As<sub>2</sub>LaP<sub>3</sub> [P2<sub>1</sub>/m] by HSE06 → theoretical E<sub>gap</sub> 0.1 eV
Cd2Au2O7 [Fd-3m] by r2SCANh → E<sub>f</sub> -0.4 eV atom⁻¹
MgZn3O4 [Pmn21], (100) surface by r2SCAN → surface energy γ 1.3 J m-2
PZT 20/80(130) slab [Cmm2] by r2SCAN → surface energy γ 0.9 J m-2
double perovskite lanthanum magnesium titanate by r2SCAN → ρ 6.06 g/cm3, signed distance to the hull of all other phases (positive above) -29 meV atom⁻¹, cohesive energy (E<sub>coh</sub>) 6.70 eV atom⁻¹
As<sub>2</sub>S<sub>3</sub>Y<sub>4</sub> [P2/m], element: S by r2SCAN+D4 → formation energy of a surface S vacancy 3.75 eV
AlB<sub>4</sub>Nb<sub>2</sub>Sc(10-16) slab [P6<sub>3</sub>/mmc] by r2SCAN → surface energy γ 2.8 J m-2
WMoSe4 [Pm], neutral Se vacancy, Se-rich by HSE06+D3 → formation energy 3.4 eV
Ba<sub>3</sub>O<sub>9</sub>Te<sub>2</sub> [P6<sub>3</sub>/mmc] by HSE06 → theoretical E<sub>gap</sub> 4.7 eV
AsSi<sub>5</sub>V<sub>3</sub>(13-1) slab [C2] by r2SCAN+rVV10 → surface energy γ 2.0 J m-2
sillimanite (Al<sub>2</sub>O<sub>5</sub>Si) by HSE06 → E<sub>f</sub> -3.1 eV atom⁻¹; vs experiment: formation enthalpy -2585.8 kJ/mol, or -3.35 eV/atom (sillimanite, 298.15 K)
Hf4Tl2GaN2 [P-6m2], (0001) surface by r2SCAN → surface energy γ 0.7 J m-2
Al<sub>2</sub>GaP<sub>3</sub>(33-1) slab [Cc] by r2SCAN → surface energy γ 1.0 J m-2
BiGeO<sub>6</sub>Sb(10-11) slab [P312] by r2SCAN → surface energy γ 0.9 J m-2
Na5WSbSe8 [Fdd2] by r2SCAN+rVV10 → shear modulus μ 8 GPa, Young's modulus E 22 GPa
IrCu [P-3m1] by r2SCAN → ρ 16.20 g/cm3, signed distance to the hull of all other phases (positive above) 41 meV atom⁻¹, cohesive energy (E<sub>coh</sub>) 5.45 eV atom⁻¹, total DOS at the Fermi energy 0.58 per eV per atom
Hf<sub>5</sub>N<sub>4</sub>Zn<sub>2</sub>(0001) slab [P6<sub>3</sub>/mmc], slab: large by RPBE → energy of hydrogen adsorption with the revised Perdew–Burke–Ernzerhof (RPBE) functional -0.28 eV
palladium disulfide [P-1] by HSE06 → theoretical E<sub>gap</sub> 1.7 eV; vs experiment: PdS2 (Pbca): band gap 0.7 eV
CoIn<sub>8</sub>Sc<sub>2</sub> [P4/mmm] by r2SCAN → E<sub>f</sub> -0.3 eV atom⁻¹
FLa<sub>6</sub>N<sub>5</sub> [C2/c] by r2SCAN → volume per atom 18 Å^3/atom
half-Heusler PdSbY(310) slab by r2SCAN+rVV10 → surface energy γ 1.4 J m-2
Li3NiFeSc3O8 [C2] by r2SCAN+U → shear modulus μ 89 GPa, Young's modulus E 220 GPa
LiMnO<sub>6</sub>ScW [R3] by r2SCAN → magnetic moment 0.0 μB per atom
magnesium metasilicate [P-1] by r2SCAN → theoretical E<sub>gap</sub> 5.2 eV; vs experiment: MgSiO3 (enstatite, Pbca): band gap 8.8 eV (300 K, normal-incidence specular reflectance)